DFT results

r2SCAN gives K3Tl3SnO8 in R-3m, no. 166 an effective mass of electrons in the (001) plane of 0.31 m_e and an effective mass of electrons along the crystallographic c axis of 0.51 m_e.
r2SCAN gives Zr6RuAs2 in P-62m, no. 189 a ħω_p of 3.32 eV, a square root of the mean-square Fermi velocity of 2.77 ×10⁵ m/s, a bulk resistivity × electron mean free path of 13.5 ×10⁻¹⁶ Ω m², a minimum plasma frequency of 2.42 eV, a maximum Drude plasma frequency of 4.62 eV and a ρ_0λ along the best axis of 7.70 ×10⁻¹⁶ Ω m².
r2SCAN predicts that CoRhIr2 in I-4m2, no. 119 (remark: metallic, and in good metals electrons carry most of the heat) has a B/G of 1.78, a P-wave velocity V_P of 5.54 km s⁻¹, a S-wave velocity V_S of 3.14 km s⁻¹, an average sound velocity of 3.49 km s⁻¹, a Debye temperature of 438 K and a minimum phonon thermal conductivity of 1.2 W/mK.
r2SCAN+rVV10 predicts that Rb2U3Se8 in C2/m, no. 12 has an E_f of -1.41 eV/atom.
r2SCAN gives SrCuAs2 in P4/nmm, no. 129 a DOS at E_F of 0.54 per eV per atom.
r2SCAN+U predicts that double perovskite Sr2CrSbO6 in I4/m, no. 87 has a theoretical minimum vertical gap between the valence and conduction bands of 2.24 eV and a theoretical E_g (with SOC) of 2.19 eV.
r2SCAN + SOC gives Rb2NaAlH6 in Fm-3m, no. 225 a spin-splitting energy ΔE (VB) of 0.00 meV, a valence-band spin-splitting coefficient α of 0.00 eV Å, a conduction-band spin splitting of 0.00 meV and a spin-splitting parameter α of the conduction band of 0.00 eV Å.
r2SCAN gives MgAuO2 in Cmmm, no. 65 a B/G of 2.52, a P-wave velocity V_P of 5.10 km s⁻¹, a S-wave velocity V_S of 2.60 km s⁻¹, an average sound velocity of 2.91 km s⁻¹, a Debye temperature of 379 K and a minimum phonon thermal conductivity of 1.1 W/mK.
r2SCAN+rVV10 gives Rb2HfI2Cl4 in I4/mmm, no. 139 a minimum Hf–Cl interatomic distance of 2.44 angstrom, a minimum Hf–I interatomic distance of 2.86 angstrom and a minimum Rb–I interatomic distance of 3.74 angstrom.
r2SCAN+U+rVV10 predicts that Tl4MnCl6 in P4/mnc, no. 128 has a mean Bader basin volume V_Bader of Tl of 29.1 Å³, a mean Bader basin volume V_Bader of Mn of 11.3 Å³ and a mean Bader basin volume V_Bader of Cl of 29.5 Å³.
r2SCAN predicts that NiSi2P3 in Imm2, no. 44 has an ε_2 at 3 eV excluding the intraband (Drude) term of 20 and an ε_2 at 5 eV excluding the intraband (Drude) term of 9.0.
Experimentally, Sr2Co2O5 (Ima2) has a volume of 13.36 Å³/atom (diffraction). r2SCAN+U gives Sr2Co2O5 in P1, no. 1 an average volume per atom of 13.1 Å³/atom.
r2SCAN+rVV10 predicts that Tm2H2BrCl3 in P3m1, no. 156 has an electron effective mass m* of 0.97 m_e.
r2SCAN predicts that Sc2SbS in R3m has a 3d-projected electron count per Sc site in the occupied bands of 1.9, a centre of gravity of the occupied Sc 3d states with respect to the Fermi energy of -2.47 eV, a 5s-projected electron count per Sb site in the occupied bands of 1.6, a centre of gravity of the occupied Sb 5s states with respect to the Fermi energy of -9.35 eV, a 5p-projected electron count per Sb site in the occupied bands of 3.9 and a centre of gravity of the occupied Sb 5p states with respect to the Fermi energy of -2.42 eV.
r2SCAN gives Fe3Co in Cmmm, no. 65 a 3d-projected electron count per Fe site in the occupied bands of 6.8, a centre of gravity of the occupied Fe 3d states with respect to the Fermi energy of -2.47 eV, a 3d-projected electron count per Co site in the occupied bands of 7.7 and a centre of gravity of the occupied Co 3d states with respect to the Fermi energy of -2.99 eV.
r2SCAN gives K2Hg3F8 in C2/m a hole mass parallel to the c-axis of 3.3 m_e and a hole mass along the b-axis of 7.7 m_e.
r2SCAN+rVV10 predicts that LiPuI4 in P2/m has an effective electron mass in the b direction of 44 m_e.
r2SCAN gives Zr4Ru in I4/m, no. 87 a bulk modulus B of 113 GPa.
r2SCAN predicts that LaMgPdZn2 in Imm2, no. 44 has a 5d-projected electron count per La site in the occupied bands of 2.5, a centre of gravity of the occupied La 5d states with respect to the Fermi energy of -2.11 eV, a 4f-projected electron count per La site in the occupied bands of 0.2, a centre of gravity of the occupied La 4f states with respect to the Fermi energy of -1.67 eV, a 4d-projected electron count per Pd site in the occupied bands of 9.4 and a centre of gravity of the occupied Pd 4d states with respect to the Fermi energy of -3.35 eV.
r2SCAN predicts that SrRu4B4 in P42/n, no. 86 has a Ru quadrupolar coupling constant C_Q (absolute value) of 106 MHz, a max. NQR freq. (Ru) of 30.8 MHz, an EFG tensor eigenvalue V_zz for B of 1.36 ×10²¹ V/m², an EFG asymmetry parameter η at the B site of 0.43, a B quadrupolar coupling constant C_Q (absolute value) of 1.34 MHz and a max. NQR freq. (B) of 0.690 MHz.
r2SCAN+U predicts that BiNiV2O8 in P-3m1 has an average volume per atom of 13.8 Å³/atom.
r2SCAN+U+rVV10 gives TlCrGe2Br8 in P-3, no. 147 a volume magnetization μ_0M of 0.10 T.
HSE06 predicts that K2TbDyTe4 in P2/m (remark: 4f levels left out) has a theoretical minimum vertical gap between the valence and conduction bands of 1.90 eV, a theoretical E_g (with SOC) of 1.60 eV and a theoretical minimum direct band gap with spin-orbit coupling of 1.60 eV.
r2SCAN+rVV10 gives Y4SnSe2 in Cmcm, no. 63 a DOS at E_F of 0.63 per eV per atom.
r2SCAN gives CrRhZnGa in F-43m, no. 216 an unscreened free-electron (Drude) plasma energy of 5.43 eV, a ħω of the lowest plasmon of 18.23 eV, an α_s (opaque sample) of 47 %, a luminous transmittance T_lum for a 10 nm thin film of 29 % and an average interband ε₂ between 800 and 2500 nm of 15.
r2SCAN gives Ag2CdTiS4 in I-42m, no. 121 a 3p-projected electron count per S site in the occupied bands of 4.9 and a normalized first moment of the occupied S 3p projected density of states about the VBM of -2.85 eV.
r2SCAN gives NaLiIrCl6 in P-31c a DOS at E_F of 0.30 per eV per atom.
r2SCAN predicts that TmFe2B2 in I4/mmm, no. 139 has a mean Bader basin volume V_Bader of Tm of 12.6 Å³, a mean Bader basin volume V_Bader of Fe of 11.0 Å³ and a mean Bader basin volume V_Bader of B of 10.7 Å³.
r2SCAN shifted to the HSE06 gap predicts that Cu2Sc2O5 in Pna21, no. 33 has a zero-frequency electronic refractive index of 2.07, an ε_∞ of 4.29, an index of refraction n for 589 nm light of 2.13, a birefringence in the long-wavelength limit of 0.072, an optical birefringence at 589 nm of 0.084 and an Abbe no. of 22.
r2SCAN+U+rVV10 predicts that CuPt3O8 in R-3m, no. 166 has an EFG tensor eigenvalue V_zz for Cu of -1.54 ×10²¹ V/m², an EFG asymmetry parameter η at the Cu site of 0.00, a Cu quadrupolar coupling constant C_Q (absolute value) of 8.17 MHz and a max. NQR freq. (Cu) of 4.09 MHz.
r2SCAN predicts that Sr2Ag in I4/mcm has an EFG tensor eigenvalue V_zz for Sr of 4.20 ×10²¹ V/m², an EFG asymmetry parameter η at the Sr site of 0.23, a Sr quadrupolar coupling constant C_Q (absolute value) of 31.0 MHz, a max. NQR freq. (Sr) of 5.14 MHz, an EFG tensor eigenvalue V_zz for Ag of -0.96 ×10²¹ V/m² and an EFG asymmetry parameter η at the Ag site of 0.00.
r2SCAN predicts that LiCa3PtO6 in R-3c, no. 167 has a 5d-projected electron count per Pt site in the occupied bands of 7.3, a centre of gravity of the occupied Pt 5d states with respect to the Fermi energy of -4.69 eV, a 2p-projected electron count per O site in the occupied bands of 5.2 and a centre of gravity of the occupied O 2p states with respect to the Fermi energy of -2.62 eV.